Computed values

Formula; Symmetry; System; Method; Remark; Result; experiment
rhombohedral Zr2Mo3Ir; No. 166; shear strain of +4.5% between the [11-20] and [1-100] directions; optB88-vdW; -; "density of states within about 0.2 eV of the Fermi level 0.802 states/eV per atom; energy relative to the unstrained cell 6.882 meV/atom; shear stress 2.649 GPa"; -
chalcopyrite magnesium silicon nitride; -; under 10 GPa pressure; PET-MAD-S 1.6+D3(BJ) (machine-learned potential); without LO-TO splitting; highest zone-center phonon frequency 938 cm-1; MgSiN2 (wurtzite-derived orthorhombic, Pna21) at ambient pressure: highest zone-centre phonon 1026 cm⁻¹ (powder, Raman)
monoclinic Ba2CaMgN8; No. 5; -; HSE06; doubtful: the cell and its end members may not have kept one structure; energy of mixing from BaCaN4 and BaMgN4 in the C2 structure 26.14 meV/atom; -
orthorhombic Ta2MnVPt4; No. 65; -; SevenNet-l3i5 (machine-learned potential); -; lowest optical phonon at the zone centre (negative if imaginary) 37.99 cm⁻¹; -
Ti3Ag; P63/mmc; -; PBEsol; -; formation energy 0.08 eV/atom; -
monoclinic CrAu5; No. 12; -; HSE06; not the ground state; net magnetic moment 0.76 μB/atom; -
cubic Rb2NaIrCl6; No. 225; -; r2SCAN; -; volume 26.1 Å³/atom; -
cubic NbFe5; No. 216; under 6 GPa pressure; PBEsol+SOC; -; "density of states within about 0.2 eV of the Fermi level 1.150 states/eV per atom; largest spin moment on one atom 2.741 μB; largest orbital moment on one atom, in size 0.117 μB"; -